Simulation summary

formula & symmetry & system & experiment & method & remark & result \\
\hline
ordered CuAl$_{0.25}$Ga$_{0.75}$O$_{2}$ & #1 & - & - & GGA-PBEsol & - & calculated minimum direct band gap 0.233 eV \\
C9H8ClNO3 & P-1 & at 3 GPa & - & rVV10 & - & calculated minimum direct band gap 2.726 eV \\
C$_{2}$H$_{8}$CdI$_{2}$N$_{4}$S$_{2}$ & #14 & - & optical gap = 3.83 eV (ultraviolet cut-off of the transmission spectrum) & DD-RSH-CAM & - & calculated minimum direct band gap 5.689 eV \\
TiO2(B) & C2/m & - & TiO2 (anatase, I41/amd): smallest direct gap = 3.98 eV (experiment quoted from earlier work) & vdW-DF-cx & - & calculated minimum direct band gap 3.022 eV \\
Cs$_{2}$NaSbO$_{4}$ & #82 & at 1 GPa & - & r²SCAN & - & calculated minimum direct band gap 3.499 eV \\
InAl5P3Sb3 & P3m1 & +1.6% biaxial strain in the (0001) plane, other dimensions held & - & mBEEF & doubtful: the gap is so narrow that the bands may be crossed or inverted & calculated minimum direct band gap 0.122 eV \\
C$_{2}$H$_{6}$Zn & #14 & at 2 GPa & - & B3LYP & - & calculated minimum direct band gap 5.945 eV \\
ordered AgAl$_{0.75}$Ga$_{0.25}$Te$_{2}$ & #8 & - & - & HSE & doubtful & calculated minimum direct band gap 0.475 eV \\
orthorhombic BeSiN2 & Pna21 & +1.5% biaxial strain in the (001) plane, other dimensions held & - & HSE & - & calculated minimum direct band gap 6.731 eV; direction-averaged hole mass m$_{h}$ (harmonic mean) 0.703 m0; strain energy 6.996 meV per atom; average in-plane stress (σ$_{xx}$ + σ$_{yy}$)/2 (tensile > 0) 8.965 GPa \\
ordered Hf$_{0.5}$Ti$_{0.5}$S$_{0.5}$Se$_{1.5}$ & #6 & - & - & HSE06+D3(BJ) & - & calculated minimum direct band gap 0.745 eV \\
ordered Cd$_{0.125}$Hg$_{0.375}$Zn$_{0.5}$Se & #156 & on the lattice of CdHg3Zn4S8 & - & r²SCANh & - & calculated minimum direct band gap 0.963 eV \\
C$_{2}$I$_{6}$Se & #11 & at 3 GPa & - & LDA & doubtful: the gap is so narrow that the bands may be crossed or inverted & calculated minimum direct band gap 0.206 eV \\
C$_{6}$H$_{11}$NO$_{5}$ & #1 & +1% uniaxial strain along [010] & - & DD-r²SCANH & - & calculated minimum direct band gap 9.354 eV \\
CsY$_{2}$H$_{7}$ & #65 & - & - & LDA & - & calculated minimum direct band gap 1.784 eV \\
4H-SnS$_{2}$ & - & - & SnS2 (CdI2 type (C6), P-3m1): smallest direct gap = 2.88 eV (direct transition, optical absorption) & HSE06+D3(BJ) & - & calculated minimum direct band gap 2.419 eV; median energy of optical transitions 6.621 eV \\
SrPbZr$_{3}$O$_{8}$ & #8 & - & - & r²SCAN & - & calculated minimum direct band gap 4.011 eV \\
ordered Zn$_{0.4}$Hg$_{0.6}$S$_{0.2}$Se$_{0.8}$ & #160 & - & - & HSE & - & calculated minimum direct band gap 0.479 eV \\
Sr$_{2}$CoH$_{5}$ & #107 & - & - & PBE0 & - & calculated minimum direct band gap 1.777 eV \\
C$_{3}$H$_{12}$GaN & #160 & at 2 GPa & - & HSEsol & - & calculated minimum direct band gap 6.799 eV \\
SnTe$_{2}$ & #205 & - & - & HSE & doubtful & calculated minimum direct band gap 0.474 eV \\
In3PAsSb & Pm & -2.4% uniaxial strain along [100] & - & B1WC & - & calculated minimum direct band gap 0.325 eV; median energy of optical transitions 3.954 eV \\
C$_{2}$H$_{9}$N$_{11}$O$_{8}$ & #15 & at 0.5 GPa & - & HSE06+D3(BJ) & - & calculated minimum direct band gap 4.700 eV; direction-averaged hole mass m$_{h}$ (harmonic mean) 6.313 m0 \\
BaAg2ZrTeS2Se & P1 & - & - & B3LYP & - & calculated minimum direct band gap 2.634 eV \\
Au$_{3}$Bi$_{3}$Te$_{5}$Se & #8 & - & - & HSE & doubtful: the cells may differ in a second way, such as a distortion that only some of them made, so their differences needn't come from the stated change & calculated minimum direct band gap 0.826 eV \\